DFT results

Crystal & Space group & System & lab value & Functional & Remark & Result \\
\hline
HfGe & P6$_{3}$/mmc & - & - & PET-MAD-S 1.6 (machine-learned potential) & doubtful: it relaxed to a cell whose proportions differ from the given one's by over 8% & E$_{form}$ -0.55 eV/atom \\
InScSTe2 & - & sheet & - & PBE+D3(BJ) & - & E$_{form}$ -0.85 eV/atom \\
ordered Hf$_{0.5}$Zr$_{0.5}$H$_{2}$ & R$\bar{3}$m & - & - & AM05 & - & DOS within ~0.4 eV of E$_{F}$ 0.293 states/eV per atom \\
ZrCrN2 & P4/mmm & - & - & DFT-PBE & - & E$_{form}$ -1.04 eV/atom \\
ordered Sn$_{0.5}$Ge$_{0.25}$Si$_{0.25}$O$_{2}$ & Cmmm & - & - & DFT-PBEsol & - & harmonic average of the effective mass of holes over crystal directions 1.364 m_0 \\
CoNiAl2 & P4/mmm & - & - & DFT-PBE & doubtful: it includes the strain energy of another functional's geometry & E$_{form}$ -0.60 eV/atom \\
SnSiCS & - & two-dimensional structure & - & PBE+D3(BJ) & - & unit cell dimension a 3.484 Å; mean distance to the closest neighbouring atom 2.011 Å; thickness d from the bottommost to the topmost atom 3.914 Å \\
CdInAlS$_{4}$ & - & two-dimensional structure, parallel-stacked bilayer with S directly above non-interfacial S & - & HSE06@PBE & - & calculated band-gap energy 1.85 eV \\
vanadium ditelluride & - & two-dimensional structure & - & hybrid DFT (HSE06) & - & maximum site-projected spin moment 1.460 Bohr magnetons \\
W$_{2}$CrMoN$_{4}$ & P$\bar{6}$m2 & periodic 2/2 multilayer & - & DFT-PBEsol & - & E$_{form}$ -0.58 eV/atom \\
A15 Nb$_{3}$Ir & - & - & volume 16.89 Å³/atom (diffraction) & DFT (LDA) & - & atomic volume 16.6 Å³ per atom \\
Bi$_{2}$SeTe$_{2}$ & - & two-dimensional structure, parallel-stacked bilayer, Te on top of Bi & - & hybrid DFT (HSE06) & - & calculated E$_{g}$ (direct) 1.036 eV \\
ordered Hf$_{0.5}$Zr$_{0.5}$Se$_{0.5}$Te$_{1.5}$ & P3m1 & periodic 1/1 multilayer & - & PBE+D3(BJ) & - & DOS within ~0.4 eV of E$_{F}$ 0.298 states/eV per atom \\
ordered Cd$_{0.75}$Zn$_{0.25}$Te$_{0.25}$S$_{0.25}$Se$_{0.5}$ & Pm & periodic 3/3 multilayer & - & DFT-PBEsol & doubtful: the cells may differ in a second way, such as a distortion that only some of them made, so their differences needn't come from the stated change & mean distance to the closest neighbouring atom 2.518 Å \\
CdHg$_{2}$Zn$_{3}$S$_{6}$ & Cm & - & - & DFT-PBE & - & CBM effective mass 0.09 m_0 \\
ordered Sn$_{0.5}$Ge$_{0.5}$Se$_{0.25}$S$_{0.25}$Te$_{0.5}$ & Pm & periodic 1/1 multilayer & - & DFT (r2SCAN) & doubtful: it includes the strain energy of another functional's geometry & E$_{form}$ -0.17 eV/atom \\